First-principles data

crystal; symmetry; case; functional; remark; result; measured
NiCoAl intermetallic; #63; -; r²SCAN; -; "mean density of states in a window of roughly ±0.2 eV centred on E_F 0.477 states/eV per atom; spin polarisation in the vicinity of the Fermi level -33.36 %; isotropic shear modulus μ (Hill approximation) 84.90 GPa; Hill Young's modulus E_H 220.2 GPa; maximum spin magnetic moment on a single atom 1.825 μ_B; Poisson's ratio (Voigt–Reuss–Hill average) 0.296"; -
ordered Ta₀.₇₅Nb₀.₂₅Se₂; #166; -; BEEF-vdW; -; formation energy from the elements -0.76 eV per atom; -
Cd2 Mg1 O3 S1 Zn1; #6; under uniaxial strain of +1.6% in the [010] direction; r²SCAN; -; lowest optical phonon frequency at Γ (imaginary shown as negative) 65.20 1/cm; -
KNaAsH; P3m1; -; PBEsol; -; bulk modulus K 18 GPa; -
Pd₅AgTe (palladium silver telluride); #123; -; HSE06; -; theoretical E_g 0.00 eV; -
Al1 In4 P2 Sb3; #8; -0.5% (001) biaxial strain; r²SCAN; -; lowest optical phonon frequency at Γ (imaginary shown as negative) 39.89 1/cm; -
MoAu₆Zn intermetallic; #123; -; PBEsol; -; bulk modulus K 154 GPa; -
CrAlS₃ (chromium aluminum sulfide); #36; -; HLE17; -; electron effective mass 0.80 m₀; -
Ba₂SrCa₃As₆ (barium strontium calcium arsenide); #155; -; optB88-vdW; -; formation energy from the elements -1.17 eV per atom; -
Cl2 F2 K1 Ti1; #123; -; PBEsol; -; theoretical E_g 0.00 eV; -
TiTaV₂Ge₂ (titanium tantalum vanadium germanide); #99; -; PBEsol; -; "mean density of states in a window of roughly ±0.2 eV centred on E_F 0.449 states/eV per atom; isotropic shear modulus μ (Hill approximation) 47.76 GPa; Hill Young's modulus E_H 132.0 GPa; C11 221.7 GPa; C12 218.2 GPa; C13 108.9 GPa"; -
CdSiP2; I-42d; at 2 GPa; HSE06; -; theoretical E_g 1.98 eV; CdSiP2 (I-42d) at ambient pressure: band gap 2.2 eV
MoRu₂Ni intermetallic; #187; pressure: 1.5 GPa; r²SCAN; -; volume strain ε_V -0.533 %; -
AgBSSe; I212121; -; HSE06; -; theoretical E_g 2.70 eV; -
Zn2Si; P-3m1; on the lattice of Zn2Ga; PBEsol; -; "resistivity–mean free path product in the basal plane 5.959 10⁻¹⁶ Ω m²; ρλ along the c-axis 7.839 10⁻¹⁶ Ω m²"; -
Cd2 Hg2 Mg2 S5 Te1; #5; -; HSE06; without LO-TO splitting; highest Γ-point phonon frequency 338 1/cm; -